DFT results

Al2Mg2S3Te2 (P-3m1, no. 164), (0001)-plane biaxial strain: -1.6% | HSE06+D3 | volume 23.3 Å³ per atom
Ge3As4 (P-43m, no. 215) | mBEEF | volume 22.8 Å³ per atom
Pb2GeSiO8 (C2/m) | DFT (PBEsol) | volume 11.2 Å³ per atom
HfSc2Mn3Ge3 (Amm2) | hybrid DFT (HSE06) | volume 17.8 Å³ per atom
CdMgS2 (Pmmn, no. 59) | DFT (r2SCAN) | volume 19.0 Å³ per atom
CuSb (Fm-3m) | hybrid DFT (HSE06) | volume 19.7 Å³ per atom
Tl2KNaBr4 (Cmmm, no. 65) | DFT-LDA | volume 31.7 Å³ per atom
InGa3Al2P6 (C222) | DFT (PBEsol) | volume 21.0 Å³ per atom
AlFe6Ge (P4/mmm, no. 123) | HISS (remark: doubtful: it relaxed to a cell whose proportions differ from the given one's by over 8%) | volume 13.1 Å³ per atom
ZnHg2SSe2 (Imm2, no. 44) | r2SCAN+SOC | volume 25.6 Å³ per atom
geikielite (MgTiO3) (R-3), -3.6% uniaxial strain along [1-100] | DFT (PBEsol) | volume 10.1 Å³ per atom; vs expt.: unstrained MgTiO3 (R-3): volume 10.25 Å³/atom (diffraction)
In2GaAl2Sb5 (R3m), at 2 GPa | AM05 | volume 30.3 Å³ per atom
GaAlIn2As2Sb2 (Pm, no. 6) | PET-OMAD-S (machine-learned potential) | volume 28.4 Å³ per atom
KNa2VO4 (I-42m), at 2.5 GPa | DFT (PBEsol) | volume 14.2 Å³ per atom
TeO2 (Fdd2) | DFT (PBEsol) (remark: doubtful: it relaxed to a cell whose proportions differ from the given one's by over 8%) | volume 15.4 Å³ per atom; vs expt.: TeO2 (P41212): volume 14.70 Å³/atom (diffraction)
SnNi3CoY (P2/m, no. 10) | hybrid DFT (HSE06) (remark: doubtful: a missing or small moment may come from starting with too little spin, or none) | volume 14.9 Å³ per atom